| compound | space group | system | experiment | method | remark | result |
|---|---|---|---|---|---|---|
| Fr2KAlCl6 | Fm-3m | (110) surface, 11.2 Å film | - | N12-SX | - | ionization potential (IP) 7.1 eV |
| chalcopyrite CuGaTe2 | I-42d | aluminum atom occupying a copper lattice site, 1 out of 8 | - | DFT-PBEsol | doubtful | energy of substitution 1.2 eV |
| Ge1 Mg1 O6 Y2 | R-3 | (11-20) slab, 8.1 Å thick layer | - | DFT-PBEsol | - | calculated energy gap 3.3 eV |
| Cu4 Ga3 O8 Sc1 | P2/m | cadmium atom occupying a gallium lattice site (site 3 of 3), 1 out of 6 | - | AK13 | - | total spin magnetic moment of the cell 1 μ_B; largest atomic spin magnetic moment 0.127 μ_B |
| Cd3 Hg1 S5 Zn1 | P1 | gallium atom occupying a cadmium lattice site (site 1 of 3), 1 out of 9 | - | PET-MAD-S 1.6 (machine-learned potential) | - | energy of substitution 0.2 eV |
| Bi3 In4 O8 Sb1 | R-3m | - | - | HSEsol | - | calculated energy gap 0.0 eV |
| C4 Nb3 Ta3 W2 | P3m1 | zirconium atom occupying a tantalum lattice site (site 2 of 3), 1 out of 12 | - | DFT-PBEsol | - | electronic density of states near the Fermi level (within about 0.4 eV) 0.402 states/eV per atom |
| A15 Mo3Ge | - | niobium atom occupying a molybdenum lattice site, 1 out of 24 | - | hybrid DFT (HSE06) | - | energy of substitution -0.7 eV |
| Nb2 Rh1 | I4/mcm | (1 0 1) slab, 6.0 Å thick layer | - | r²SCAN+SOC | - | vacuum work function 4.3 eV |
| Fe2 Mn1 Ni2 Pd1 | - | (110) surface slab, ~7 Å thick | - | hybrid DFT (HSE06) | - | vacuum work function 4.3 eV |
| Ge8 Mo3 Ti1 | Pm | - | - | PET-OMAD-S (machine-learned potential) | - | cell volume per atom 16 Å3/atom |
| Ag1 Cu4 Dy1 | F-43m | - | a = 7.112 Å (AuBe5 type, powder, X-ray diffraction) | DFT-PBEsol | - | a-axis lattice constant 7.029 Å |
| Mn4 V1 Zr1 | F-43m | neutral antisite vanadium on the manganese sublattice, pure-element reservoirs, 24-atom supercell | - | DFT (r2SCAN) | doubtful: it includes the strain energy of another functional's geometry | formation energy 0.0 eV |
| MnFePdNi | P3m1 | (11-20) surface, 6.4 Å film | - | hybrid DFT (HSE06) | - | magnetic moment per atom 2.0 μB/atom |
| Cl2 Ti1 | Fmm2 | 2D form, 3-layer slab | - | rev-vdW-DF2 | - | cleavage energy 0.3 J/m^2 |
| B1 Cr2 Pt6 | Fm-3m | (1 1 1) slab, 18.4 Å thick layer | - | MS-PBEl | - | vacuum work function 5.5 eV |
| reidite (ZrSiO4) | - | iron atom occupying a zirconium lattice site, 1 out of 8 | undoped ZrSiO4 (I41/amd): band gap 7.1 eV (estimate from synchrotron-excited luminescence spectra) | DFT (r2SCAN) | - | calculated width of the largest electronic gap close to E_F 1.981 eV; calculated HOMO-LUMO gap 0.000 eV |
| kesterite Cu2ZnSnSe4 | I-4 | yttrium atom occupying a tin lattice site, 1 out of 4 | - | DFT-PBEsol | - | energy of substitution -2.4 eV |
| Zr3NbS8 | R-3m | - | - | rVV10 | - | C33 43.16 GPa; C44 4.77 GPa; Poisson's ratio ν_H in the Hill approximation 0.293 |
| Se1 Ti1 | P-6m2 | (11-20) slab, 6.7 Å thick layer | - | DFT-PBEsol | - | ionization potential (IP) 3.9 eV |
| Fe4 Ge2 Hf1 | P42/mnm | (1 0 0) slab, 10.4 Å thick layer | - | hybrid DFT (HSE06) | - | electronic density of states near the Fermi level (within about 0.2 eV) 0.286 states/eV per atom; spin polarisation near the Fermi level -4.64 %; largest atomic spin magnetic moment 3.197 μ_B |
| RbLiH2Cl4 | I222 | - | - | PBEsol+D3 | - | ΔH_f -1.5 eV/atom |
| Hg4 Se1 Te4 Zn1 | P1 | - | - | PET-OMat-S+D3(BJ) (machine-learned potential) | - | cell volume per atom 32 Å3/atom |
| Ag1 Se4 Zr2 | I41/amd | titanium atom occupying a zirconium lattice site, 1 out of 8 | - | hybrid DFT (HSE06) | - | electronic density of states near the Fermi level (within about 0.4 eV) 0.300 states/eV per atom; spin polarisation near the Fermi level 6.52 %; total spin magnetic moment of the cell 2.308 μ_B; largest atomic spin magnetic moment 1.377 μ_B |
| Ta2AlC MAX phase | - | - | - | vdW-DF3-opt1 | doubtful: it includes the strain energy of another functional's geometry | ΔH_f -0.6 eV/atom |
| Cu2 Mn1 Rh5 | I4/mmm | (1 0 0) slab, 9.4 Å thick layer | - | DFT (r2SCAN) | doubtful | magnetic moment per atom 0.3 μB/atom |
| Ca1 O5 Sn2 | Cmcm | neutral missing oxygen atom (4-fold site), 48-atom supercell | - | TPSS | - | calculated width of the largest electronic gap close to E_F 0.845 eV; calculated HOMO-LUMO gap 0.769 eV |
| BaTa4O6 | P4/mmm | - | - | vdW-DF2 | - | electronic density of states near the Fermi level (within about 0.4 eV) 0.210 states/eV per atom |
| Mo1 O8 Ti1 V2 | Immm | phosphorus atom occupying an oxygen lattice site (next to 1 Mo, 1 Ti and 1 V), 1 out of 24 | - | r²SCAN+D3(BJ)-ATM | doubtful: the average over energy may be far from the value at the Fermi level itself, and can even change the other way | spin polarisation near the Fermi level 87.76 % |
| Al1 As2 In1 | Amm2 | - | - | DFT-PBEsol | - | electronic density of states near the Fermi level (within about 0.4 eV) 0.331 states/eV per atom |
| Mg1 S2 Se4 Zn5 | Cm | neutral missing zinc atom (site 3 of 5), 24-atom supercell | - | DFT-PBEsol | doubtful: the moment doesn't fit the electron count, so bands are partly filled on this k-mesh | total spin magnetic moment of the cell 0.567 μ_B; largest atomic spin magnetic moment 0.109 μ_B |
| N2 Nb1 Ta1 | P-62m | - | - | PET-OMat-S (machine-learned potential) | - | K_0 333 GPa |